Simulation summary

| Compound | experiment | Theory | Volume [Å³ per atom] |
|---|---|---|---|
| zinc-blende CuCl | volume 19.90 Å³/atom (diffraction) | r2SCAN+rVV10 | 18.9 |